Calculated properties

| compound | symmetry | system | experiment | method | remark | result |
|---|---|---|---|---|---|---|
| α-AlRbF4 | No. 127 | - | - | PBE | - | K0 40 GPa |
| cubic ordered Sc0.25Ga0.75N | No. 221 | gap: HSE06, wavelength: 589, thickness: 500 | - | an independent-particle absorption spectrum (r²SCAN, shifted to HSE06's gap) | - | calculated blueshift of the optical absorption onset from the electronic band gap 1.23 eV; variation of the optical absorption onset with polarisation 0.00 eV; absorption coefficient at 589 nm 0.14 per μm; theoretical maximum solar cell efficiency for a film 500 nm thick 7.6 %; n(589 nm) 2.85; double refraction for 589 nm light 0.000 |
| cubic Ga12FeY4 | No. 229 | - | - | r²SCAN | - | mass per unit volume 6.62 g cm⁻³; formation energy with respect to competing phases 21 meV atom⁻¹; crystal binding energy relative to isolated atoms 3.80 eV/atom; electronic density of states at the Fermi level N(EF) 0.26 per eV per atom |
| tetragonal MoCaBa2O6 | No. 87 | - | MoCaBa2O6 (Fm-3m): volume 14.71 Å³/atom (diffraction) | r²SCAN | - | V/N 14.8 Å3/atom |
| Cs5Cd2Tl11 | Amm2 | - | - | r²SCAN | - | modulus of rigidity (G) 7 GPa; Young's modulus E 18 GPa |
| cubic PbCdCa2 | No. 225 | - | - | r²SCAN | - | K0 37 GPa |
| 3R-NiAgO2 | - | - | volume 11.45 Å³/atom (diffraction) | r²SCAN+U | - | V/N 11.5 Å3/atom |
| tetragonal MnCs3I5 | No. 140 | - | - | r²SCAN+rVV10 | - | mass per unit volume 4.36 g cm⁻³; formation energy with respect to competing phases -2 meV atom⁻¹; crystal binding energy relative to isolated atoms 2.94 eV/atom |
| MnB2O4 | C2/c | - | - | PBEsol+U+V (U and V by linear response) | - | highest PBEsol+U+V on-site magnetic moment 4.24 Bohr magnetons |
| tetragonal ZrGaF5 | No. 99 | - | - | HSE06 | - | formation energy per atom -3.23 eV/atom |
| orthorhombic SnCoSb | No. 31 | - | - | r²SCAN | - | K0 94 GPa |
| SrPbBr4 | P-1 | - | - | r²SCAN+rVV10 | - | mass per unit volume 5.17 g cm⁻³; formation energy with respect to competing phases 12 meV atom⁻¹; crystal binding energy relative to isolated atoms 3.56 eV/atom |
| rhombohedral Ni2CaSi | No. 166 | - | - | r²SCAN | - | total magnetic moment per atom 0.00 μB per atom |
| rhombohedral AlNi2GeSi2 | No. 160 | - | - | r²SCAN | - | V/N 13.7 Å3/atom |
| orthorhombic CrCuKS3 | No. 63 | - | - | r²SCAN | the magnetic order is undecided | maximum atomic magnetic moment μ_max 2.72 Bohr magnetons; spontaneous magnetization 0.21 T; magnitude of the spin polarization at the Fermi level 78 %; energy advantage of parallel spin alignment over the best alternative arrangement 2 meV per magnetic atom |
| orthorhombic (C2H4O)(Br2) | No. 63 | - | - | r²SCAN+D4 | - | formation energy with respect to competing phases 370 meV atom⁻¹ |